Band gap, by material and method

### wilkmanite (Ni3Se4) (C2/m)
| source | value | notes |
|---|---|---|
| hybrid DFT (HSE06) | 0.00 eV | calculated |
| DFT (r2SCAN) | 0.00 eV | calculated |
| DFT (PBE) | 0.00 eV | calculated |
| lab | 0 eV | metallic, no gap |

### trigonal Se
| source | value | notes |
|---|---|---|
| GW (G0W0@PBEsol) | 1.60 eV | calculated |
| DFT-LDA | 0.36 eV | calculated |
| DFT (r2SCAN) | 1.11 eV | calculated |
| lab | 1.74 eV | - |

### 3R-WS2 (R3m)
| source | value | notes |
|---|---|---|
| DFT (PBEsol) | 0.88 eV | calculated |
| GW (G0W0@PBE) | 1.30 eV | calculated |
| DFT (PBE) | 0.90 eV | calculated |
| lab | 2.07 eV | optical gap, 3R |

### cubic CdSe (F-43m)
| source | value | notes |
|---|---|---|
| DFT (PBEsol) | 0.47 eV | calculated |
| PBE0 | 2.04 eV | calculated |
| mBJ | 1.91 eV | calculated |
| lab | 1.7 eV | sphalerite, 300 K, direct |